Simulation summary

compound, space group, case, experiment, method, remark, result
trigonal TiSnS3Se, #156, "Ti_{Sn}[0] (next to 6 S), 36-atom simulation cell", -, r²SCAN+D3(BJ), -, average outward relaxation of the first-neighbor shell around the defect -0.088 Å; maximum host-atom displacement 0.130 Å
trigonal HfSeTe, #156, "ultrathin sheet, 2-layer-thick film", -, PBE+D3(BJ), -, cleaving energy 0.5 J m⁻²
rhombohedral NiHgAl4, #166, -, -, MACE-MPA-0 (machine-learned potential), -, bulk modulus 82 GPa
CdSn5O6, Pmm2, "N substituting for O (site 2 of 4), 16.7% N", -, LDA, "doubtful: the average over energy may be far from the value at the Fermi level itself, and can even change the other way", DOS near EF (about ±0.4 eV) 0.163 states/eV per atom
tetragonal HfZr2TiO8, #82, "V_{O}[0] (3-fold site), 24-atom supercell, elemental reference states", -, PBEsol, -, ΔEf 5.9 eV
trigonal Ba2TiNbS6, #164, -, -, MACE-MPA-0 (machine-learned potential), -, formation enthalpy -1.6 eV per atom
orthorhombic AgNO2, #44, "ultrathin sheet, 1L", -, LAK, -, E_vac − E_CBM 5.0 eV
rhombohedral MnS, #166, "V_{S}[0], 28-atom simulation cell", -, PBE, -, calculated maximum bandgap in the neighbourhood of the Fermi energy 0.569 eV; calculated energy separation between the highest filled and lowest empty states 0.569 eV
orthorhombic BaCaZr2O6, #44, -, -, rigid-ion Morse (force field), -, V/N 14 Å³/atom
trigonal TiPBr, #156, "ultrathin sheet, 5-layer-thick film", -, r²SCAN+D3(BJ), doubtful, vacuum work function 4.1 eV
B2 ScAg, Pm-3m, "(110) surface, 9.6 Å film", -, PW91, doubtful: it includes the strain energy of another functional's geometry, γ_surf 1.1 J m⁻²
monoclinic IrCoGeSi, #4, "Ir_{Co}[0], 32-atom supercell, elemental reference states", -, MACE-MPA-0 (machine-learned potential), -, ΔEf 0.2 eV
trigonal MoVS3Se, #156, "P_{Se}, 1-in-4 replacement", -, PBE+D3(BJ), doubtful, total spin magnetic moment of the cell 2.86 μB
TaMoC2, P-6m2, "(11-20) surface, 4.4 Å film", -, PBEsol, -, DOS near EF (about ±0.2 eV) 0.665 states/eV per atom
orthorhombic YSc4N5, #71, "V_{N}[0] (site 1 of 3), 30-atom supercell, elemental reference states", -, LDA, doubtful: it includes the strain energy of another functional's geometry, ΔEf 3.7 eV
wurtzite BeO, #186, -, band gap 10.6 eV (wurtzite), HSE06@PBE, -, calculated Eg 9.5 eV
CuZnO2, -, "(110) thin film, approximately 8 Å in thickness, {110}-oriented in the parent tetragonal frame, magnesium in place of the outermost copper", -, PBEsol, -, largest on-site spin moment 0.551 μB
chalcopyrite CdSnP2, -, -, "band gap 1.23 eV (77 K, direct, A transition, photoluminescence)", WC, -, calculated smallest valence-to-conduction band gap at the same k-point 0.272 eV
rhombohedral Si2CGe, #160, -, -, PBE+D3(BJ), doubtful: it includes the strain energy of another functional's geometry, formation enthalpy 0.3 eV per atom
trigonal Pb4C3Ge(11-20), #156, thickness t = 9.8 Å, -, PBE, -, γ_surf 0.5 J m⁻²
PdAg2, C2/m, "(100) surface, 9.2 Å film", -, PBEsol, -, vacuum work function 4.8 eV
cristobalite-type BAsO4(100), -, thickness t = 9.0 Å, -, PBE, doubtful: it includes the strain energy of another functional's geometry, γ_surf 1.4 J m⁻²
TiNbGe4, Amm2, "(010) surface, 5.6 Å film", -, PBE, -, γ_surf 1.4 J m⁻²
tetragonal Cd5S3Te2(100), #119, thickness t = 4.4 Å, -, PET-OMat-S (machine-learned potential), -, γ_surf 0.2 J m⁻²